trigonal Ga5InN5Sb (P3m1) was studied in DFT-LDA, where its DOS within ~0.4 eV of E_F equals 0.129 states/eV per atom.
monoclinic ordered Hf0.5Ti0.5O3 (Pm) was studied in r2SCAN meta-GGA (remark: doubtful: it includes the strain energy of another functional's geometry), where its formation energy per atom equals -2.43 eV atom⁻¹.
tetragonal tantalum silicide Ta2Si (I4/mcm) was studied in DFT-LDA, where its volume equals 15.5 Å^3/atom.
Within MACE-MPA-0 (machine-learned potential), tetragonal platinum copper silicide Pt2CuSi (P4/mmm) is found to have a formation energy per atom of -0.36 eV atom⁻¹.
Within DFT-LDA, orthorhombic rubidium gold selenide RbAuSe (Cmcm) is found to have a computed energy gap of 1.57 eV.
cubic nickel zinc nitride Ni6Zn2N (Fm-3m) was studied in PET-OMat-S (machine-learned potential), where its volume equals 10.8 Å^3/atom.
w-BN (+3.38% shear, axes [1-100] and [11-20]) was studied in r²SCAN+D4, where its min. optical phonon freq. at Γ (imag. as negative) equals 486.3 cm-1, its mean clamped-ion dielectric constant equals 4.460 and its direction-averaged n(0) equals 2.112. In experiments on unstrained BN (F-43m), the electronic permittivity is 4.5. In experiments on unstrained BN (phase not stated), the refractive index is 2.07 (at 1.22e+06 nm, millimetre-wave).
trigonal scandium titanium tin nitride ScTiSnN (P-3m1) was studied in PET-OMAD-S (machine-learned potential), where its stiffness matrix element C44 equals 77.47 GPa, its VRH Poisson's ratio equals 0.254, its longitudinal wave speed c_L in a polycrystal equals 5.905 km/s, its v_t (polycrystal) equals 3.393 km/s and its θ_D from the mean sound velocity equals 453.1 K.